Task: estimate the GW (G0W0 from HSE06) result for La4 O12 Ti3 [R-3, #148] (under biaxial strain of -0.8% in the (0001) plane).
Answer: theoretical band gap 5.10 eV
In experiments on unstrained La4 O12 Ti3 (R-3), the band gap is 3.95 eV (powder, diffuse reflectance onset).

Q: What does M06-SX give for 1T-PtSe<sub>2</sub> (+1% [11-20] uniaxial strain)?
A: The theoretical band gap is 0.00 eV.
Experiment gives PtSe2 (1T, P-3m1) a band gap of 0.62 eV (film, bilayer, scanning tunneling spectroscopy).

Task: estimate the r2SCAN result for Y2Cu2In [P4/mbm].
Answer: theoretical band gap 0.00 eV

Q: What does LDA give for Ag2HgGeSe4 [Pmn21]?
A: The theoretical band gap is 0.00 eV.

Task: estimate the r2SCAN result for In1 Mn1 Pt1 Ti1 [F-43m, #216] (lattice parameters set to TiMnPtAl values) (remark: doubtful).
Answer: theoretical band gap 0.00 eV

Task: estimate the HSE06 result for Li7 Pt1 [Fm-3m, #225] (under biaxial strain of +1% in the (001) plane).
Answer: theoretical band gap 0.00 eV

Task: estimate the HSE06+D3(BJ) result for C<sub>10</sub>H<sub>12</sub>N<sub>2</sub> [P2<sub>1</sub>/c, #14] (external pressure of 2 GPa).
Answer: theoretical band gap 4.84 eV

Q: What does BEEF-vdW give for Mn1 Pt4 Ru5 [P4/mmm, #123] (remark: not the ground state; doubtful)?
A: The theoretical band gap is 0.00 eV.

Task: estimate the LDA result for C15 ZrCr<sub>2</sub>.
Answer: theoretical band gap 0.00 eV

Q: What does PBEsol give for H2 La1 Lu1 O2 S2 [Pm, #6]?
A: The theoretical band gap is 2.62 eV.

Task: estimate the PBEsol+SOC result for NiAu4Cu3 [Pmmm].
Answer: theoretical band gap 0.00 eV

Task: estimate the LDA result for Al1 In3 Sb4 [R-3m, #166].
Answer: theoretical band gap 0.00 eV

Task: estimate the LDA result for Cd2Zn2STe3 [R3m] (on the lattice of Mg2Zn2STe3).
Answer: theoretical band gap 0.00 eV

Q: What does r2SCAN give for Cu1 Ga1 S1 Te1 [Cc, #9] (under biaxial strain of -1% in the (001) plane)?
A: The theoretical band gap is 0.97 eV.

Q: What does HSE06 give for YAuSnS3 [Cmcm]?
A: The theoretical band gap is 1.40 eV.

Q: What does r2SCAN give for Al2 B2 Cr3 [Cmmm, #65] (under biaxial strain of +2% in the (001) plane) (remark: not the ground state)?
A: The theoretical band gap is 0.00 eV.